DFT results

Q: What does PET-OMat-S (machine-learned potential) give for ordered Ge$_{0.25}$Si$_{0.75}$ (R3m) ((0001) biaxial strain, ε$_∥$ = +2%, ε$_⊥$ = 0) (remark: without LO-TO splitting)?
A: The highest optical phonon frequency at Γ is 463 1/cm.
In experiments on Ge0.25Si0.75 (diamond-type random alloy, Fd-3m), the highest zone-centre phonon is 502 cm⁻¹ (film, 300 K, Raman scattering).

Q: What does PET-OMat-S (machine-learned potential) give for Nb6NiZn (Pm-3) (remark: without LO-TO splitting)?
A: The highest optical phonon frequency at Γ is 261 1/cm.

Q: What does PET-OMat-S (machine-learned potential) give for BiTlSe$_2$ (R$\bar{3}$m) (remark: without LO-TO splitting)?
A: The highest optical phonon frequency at Γ is 139 1/cm.

Task: estimate the r²SCAN result for ErRh3C (Pm-3m) (remark: without LO-TO splitting).
Answer: highest optical phonon frequency at Γ 332 1/cm

Q: What does PBE give for TiSiO4 (Cmmm) (remark: without LO-TO splitting)?
A: The highest optical phonon frequency at Γ is 827 1/cm.

Task: estimate the PET-MAD-S 1.6 (machine-learned potential) result for chromium disilicide (CrSi$_2$) (P6$_4$22) (remark: without LO-TO splitting).
Answer: highest optical phonon frequency at Γ 471 1/cm
When it is measured, the highest zone-centre phonon is 456 cm⁻¹ (the highest Raman-active mode, at 295 K, by Raman spectroscopy, on a single crystal).

Task: estimate the PET-OMAD-S (machine-learned potential) result for Zn$_5$Pb (R32) (remark: without LO-TO splitting).
Answer: highest optical phonon frequency at Γ 186 1/cm

Task: estimate the SevenNet-l3i5 (machine-learned potential) result for La$_3$AlO$_6$ (Pm) (remark: without LO-TO splitting).
Answer: highest optical phonon frequency at Γ 552 1/cm

Task: estimate the PET-OMat-S (machine-learned potential) result for KSbN2O8 (R-3) (remark: without LO-TO splitting).
Answer: highest optical phonon frequency at Γ 1319 1/cm

Task: estimate the MACE-MPA-0 (machine-learned potential) result for Zr$_4$Cr$_3$N$_7$ (C2/m) (remark: without LO-TO splitting).
Answer: highest optical phonon frequency at Γ 513 1/cm

Q: What does PBEsol give for yttrium monotelluride (YTe) (P$\bar{6}$m2) ((0001) biaxial strain, ε = +2.25%) (remark: without LO-TO splitting)?
A: The highest optical phonon frequency at Γ is 176 1/cm.

Task: estimate the PBE result for PbHF (F$\bar{4}$3m) (remark: doubtful; without LO-TO splitting).
Answer: highest optical phonon frequency at Γ 603 1/cm

Task: estimate the PET-OMat-S (machine-learned potential) result for ZrSnSe$_4$ (P$\bar{4}$m2) (remark: without LO-TO splitting).
Answer: highest optical phonon frequency at Γ 218 1/cm

Task: estimate the PET-OMat-S (machine-learned potential) result for CrFeB$_8$ (C2/m) (remark: without LO-TO splitting).
Answer: highest optical phonon frequency at Γ 936 1/cm

Q: What does PET-OMat-S+D3(BJ) (machine-learned potential) give for CdI2-type stannic selenide (ε_[11$\bar{2}$0] = +1.5%, uniaxial) (remark: without LO-TO splitting)?
A: The highest optical phonon frequency at Γ is 235 1/cm.

Q: What does PET-OMAD-S (machine-learned potential) give for rock-salt indium mononitride (remark: without LO-TO splitting)?
A: The highest optical phonon frequency at Γ is 296 1/cm.
When InN (F-43m) is measured, the highest zone-centre phonon is 457 cm⁻¹ (film, Raman scattering).

Q: What does PBEsol give for TaMo$_2$N$_3$ (P$\bar{6}$m2) (remark: without LO-TO splitting)?
A: The highest optical phonon frequency at Γ is 621 1/cm.

Q: What does PET-MAD-S 1.6 (machine-learned potential) give for In$_2$Al$_4$NAs$_5$ (P3m1) (remark: without LO-TO splitting)?
A: The highest optical phonon frequency at Γ is 711 1/cm.

Q: What does GFN1-xTB (tight binding) give for Nb2Mo2SSe7 (P3m1) (remark: without LO-TO splitting)?
A: The highest optical phonon frequency at Γ is 348 1/cm.

Q: What does MACE-MPA-0 (machine-learned potential) give for Sr$_3$ZrTi$_2$O$_9$ (P4/mmm) (remark: without LO-TO splitting)?
A: The highest optical phonon frequency at Γ is 801 1/cm.

Task: estimate the PET-OMat-S (machine-learned potential) result for GaNb$_2$AsS$_4$ (P$\bar{3}$m1) (remark: without LO-TO splitting).
Answer: highest optical phonon frequency at Γ 423 1/cm

Q: What does PBE give for lanthanum scandium oxide (LaScO$_3$) (P3m1) (remark: without LO-TO splitting)?
A: The highest optical phonon frequency at Γ is 566 1/cm.

Q: What does PBE give for anatase titanium(IV) oxide (remark: without LO-TO splitting)?
A: The highest optical phonon frequency at Γ is 602 1/cm.
As measured, it has a highest zone-centre phonon of 639 cm⁻¹ (anatase, powder, Raman).

Q: What does MACE-MPA-0 (machine-learned potential) give for MgHgSeTe (R3m) (remark: without LO-TO splitting)?
A: The highest optical phonon frequency at Γ is 223 1/cm.

Task: estimate the PET-OMat-S (machine-learned potential) result for RbAu$_4$Cd$_6$ (P$\bar{6}$m2) (remark: without LO-TO splitting).
Answer: highest optical phonon frequency at Γ 121 1/cm

Q: What does PET-MAD-S 1.6 (machine-learned potential) give for In$_4$BN$_3$As$_2$ (R3m) (remark: without LO-TO splitting)?
A: The highest optical phonon frequency at Γ is 1268 1/cm.

Q: What does vdW-DF-cx give for AlCu (P4/mmm) ((001) biaxial strain, ε = +1.5%) (remark: without LO-TO splitting)?
A: The highest optical phonon frequency at Γ is 276 1/cm.

Task: estimate the PBE+D2 result for wurtzite aluminium nitride (remark: without LO-TO splitting).
Answer: highest optical phonon frequency at Γ 722 1/cm
In experiments on AlN (F-43m), the highest zone-centre phonon is 646 cm⁻¹ (film, infrared spectroscopic ellipsometry).

Q: What does PBEsol give for TaSiCSn (Pmm2) (remark: without LO-TO splitting)?
A: The highest optical phonon frequency at Γ is 817 1/cm.

Task: estimate the PET-OMat-S (machine-learned potential) result for cubic zirconium(III) nitride (remark: without LO-TO splitting).
Answer: highest optical phonon frequency at Γ 462 1/cm

Task: estimate the MACE-MPA-0 (machine-learned potential) result for PbMoO$_2$S (P4/mmm) (remark: without LO-TO splitting).
Answer: highest optical phonon frequency at Γ 367 1/cm

Q: What does PBE give for In$_6$P$_5$As (C222) (remark: without LO-TO splitting)?
A: The highest optical phonon frequency at Γ is 315 1/cm.